{"compound": "alpha-tin(II) selenide", "system": "2D sheet, 1L nanosheet", "method": "LDA", "E_vac − E_VBM [eV]": 4.6, "experimental value": "SnSe (orthorhombic (GeS-type, Pnma)): ionisation energy 4.92 eV ((100) face, XPS secondary cut-off)"}
{"compound": "Ga2SeS", "space_group": "P6_3mc", "system": "2D sheet, N = 3 layers", "method": "r2SCAN+D3(BJ)", "remark": "doubtful", "E_vac − E_VBM [eV]": 5.5}
{"compound": "GeSb2Se2Te2", "space_group": "R3m", "system": "sheet, 2 layers", "method": "rev-vdW-DF2", "remark": "doubtful", "E_vac − E_VBM [eV]": 4.9}
{"compound": "Sc2Te3 (scandium(III) telluride)", "space_group": "R-3m", "system": "2D sheet, 1L nanosheet", "method": "HSE06", "E_vac − E_VBM [eV]": 5.6}
{"compound": "SnSO4 (stannous sulfate)", "space_group": "Pnma", "system": "2D sheet, 1L nanosheet", "method": "r2SCAN+rVV10", "E_vac − E_VBM [eV]": 8.5}
{"compound": "beta-NaFeO2-type magnesium silicon nitride", "system": "(010) facet, d_slab = 6.5 Å", "method": "PBE0@PBE", "E_vac − E_VBM [eV]": 6.7}
{"compound": "SnPtS4", "space_group": "Imma", "system": "(110) facet, d_slab = 10.2 Å", "method": "SCAN", "E_vac − E_VBM [eV]": 6.1}
{"compound": "α-vanadia", "system": "(010) facet, d_slab = 17.5 Å", "method": "LDA", "E_vac − E_VBM [eV]": 6.9}
{"compound": "Ga2AlP2As", "space_group": "P3m1", "system": "(11-20) surface, 7.9 Å film", "method": "PBE", "E_vac − E_VBM [eV]": 5.4}
{"compound": "m-hafnium dioxide", "system": "(001) facet, d_slab = 5.3 Å", "method": "PBE", "E_vac − E_VBM [eV]": 7.0}
{"compound": "MgCl2 (magnesium dichloride)", "space_group": "Pmma", "system": "2D sheet, 1L nanosheet", "method": "r2SCAN+D3(BJ)", "E_vac − E_VBM [eV]": 7.9}
{"compound": "alpha-cristobalite silicon dioxide", "space_group": "P4_12_12", "system": "(001) facet, d_slab = 5.2 Å", "method": "PBE", "E_vac − E_VBM [eV]": 7.6, "experimental value": "SiO2 (amorphous): ionisation energy 9.4 eV"}